First-principles data

Fe2ZrSi2 [I4/mmm] | MACE-MPA-0 (machine-learned potential) | cell volume per atom 14.0 Å3/atom
cubic SeSn [Pm-3m] | DFT (r2SCAN) | cell volume per atom 24.7 Å3/atom [expt.: SeSn (Fm-3m): volume 27.27 Å³/atom (diffraction)]
rock-salt LaTe [Fm-3m] | DFT (PBE) | density of states within about 0.2 eV of the Fermi energy 0.729 states/eV per atom | average Fermi velocity 6.128 10⁵ m/s | Voigt–Reuss–Hill shear modulus 22.09 GPa | Hill-averaged Young's modulus 58.44 GPa | C11 139.7 GPa | C12 12.71 GPa
tetragonal HfO2 [P42/nmc] | BLYP (remark: doubtful: it includes the strain energy of another functional's geometry) | E − E(C2/m) 47.02 meV atom⁻¹
monoclinic ordered MnSe0.5Te0.5 [P2/m] | rSCAN | largest local spin magnetic moment μ_spin 4.269 μB
rhombohedral LaY [R-3m], at 4 GPa | SCAN | calculated band gap Eg 0.00 eV [expt.: LaY (phase not stated) at ambient pressure: band gap 0 eV (a metal, no gap)]
trigonal C2PdRb2 [P-3m1] | PET-OMat-S+D3(BJ) (machine-learned potential) | Voigt–Reuss–Hill shear modulus 14.40 GPa | Hill-averaged Young's modulus 37.88 GPa | C11 37.68 GPa | C12 18.60 GPa | C13 8.64 GPa | C33 228.3 GPa
orthorhombic AuPd2 [Immm], +4.5% shear strain between [100] and [010] | EAM (force field) | minimum optical phonon frequency ω_min at the Γ point (imaginary modes negative) 85.40 cm^-1
cubic NbPtSi [F-43m], at 16 GPa | DFT (PBE) | density of states within about 0.2 eV of the Fermi energy 1.242 states/eV per atom | average Fermi velocity 2.465 10⁵ m/s
trigonal AlAsGaN [P3m1], -3% biaxial strain in the (0001) plane, other dimensions held | LAK (remark: doubtful) | D(EF) 0.101 states/eV per atom
calcite-type ScBO3 [R-3c] | SCAN | cell volume per atom 10.0 Å3/atom [expt.: volume 9.93 Å³/atom (diffraction)]
monoclinic Bi5KO18V4 [Cm] | PBE+U | a 5.930 Å | lattice parameter b 23.69 Å | unit-cell edge length c 5.956 Å | β (conventional cell) 101.4 deg
hexagonal O6TiY3 [P-62m], +2% biaxial strain in the (0001) plane | HSE03 | calculated band gap Eg 0.00 eV
demicheleite-(Br) (BiBrS) [Pnma], -4.5% biaxial strain in the (100) plane | revPBE+D3(BJ) | calculated smallest direct gap 1.965 eV [expt.: BiBrS (Pnma): smallest direct gap 2.03 eV (film, photothermal deflection spectroscopy)]
Cs2BiVO4 [C2] | DFT (r2SCAN) (remark: doubtful: it includes the strain energy of another functional's geometry) | formation energy from the elements -1.76 eV atom⁻¹
trigonal ordered In0.5Al0.5As0.5Sb0.5 [P3m1], +1.5% biaxial strain in the (10-10) plane, other dimensions held | SevenNet-0 (machine-learned potential) | strain energy Es 4.485 meV atom⁻¹ | avg. in-plane stress (+ = tension) 1.542 GPa